DFT results

crystal  space group  system  theory  remark  result  lab value
V2WGe2Si4  C222  -  BLYP  doubtful: it includes the strain energy of another functional's geometry  ΔEf 0.11 eV atom⁻¹  -
KTaO3  Pm-3m  started as P4mm  HSE06+BSE  -  BSE refractive index at 589 nm 2.417  refractive index = 2.24 (cubic perovskite, single crystal, paraelectric phase)
InPd  Pm-3m  +1.6% uniaxial strain along [110]  GGA-PBEsol  -  frequency of the lowest Γ-point optical mode (negative values denote imaginary frequencies) 137.2 cm^-1  -
MoK2O2S2  C2/c  -  GGA-PBEsol  without LO-TO splitting  highest Γ-point phonon frequency 868 cm^-1  -
MgCdSSe  Pmm2  -  SG4  -  cell volume per atom 25.3 Å^3/atom  -
Al2VZr  I4/mmm  on the lattice of TiVAl2  PET-MAD-S 1.6 (machine-learned potential)  without LO-TO splitting  highest Γ-point phonon frequency 360 cm^-1  -
Li5PS  P4/mmm  -  vdW-DF-cx  -  ΔEf -0.98 eV atom⁻¹  -
Al4GaP5  I-4  -1.6% biaxial strain in the (001) plane  r²SCAN  -  unit-cell parameter a 8.508 Å; c lattice constant 5.550 Å; mass density 2.748 g/cm^3; ⟨dNN⟩ 2.354 Å; shortest center-to-vertex distance in the Ga coordination polyhedron 2.355 Å; longest Ga bond length in the first coordination shell 2.355 Å  -
Cu2AgAsSe4  Pmn2_1  -  GGA-PBEsol  -  frequency of the lowest Γ-point optical mode (negative values denote imaginary frequencies) 32.76 cm^-1  -
wurtzite BeO  P63mc  at 6 GPa  r²SCAN  -  unit-cell parameter a 2.671 Å; c lattice constant 4.338 Å; mass density 3.098 g/cm^3; ⟨dNN⟩ 1.631 Å; shortest center-to-vertex distance in the O coordination polyhedron 1.631 Å; longest O bond length in the first coordination shell 1.639 Å  BeO (alpha, P63mc) at ambient pressure: a = 2.698, c = 4.377 Å (298 K); BeO (wurtzite, P63mc) at ambient pressure: density = 3.02 g/cm³ (ceramic, 298 K)
fluorite CaF2  -  -1.5% uniaxial strain along [111]  r²SCAN  without LO-TO splitting  highest Γ-point phonon frequency 337 cm^-1  unstrained CaF2 (fluorite, Fm-3m): highest zone-centre phonon = 323 cm⁻¹ (single crystal, 300 K, Raman spectroscopy)
Ni3CuSi2  P6/mmm  -  GGA-PBEsol  -  cell volume per atom 12.6 Å^3/atom  -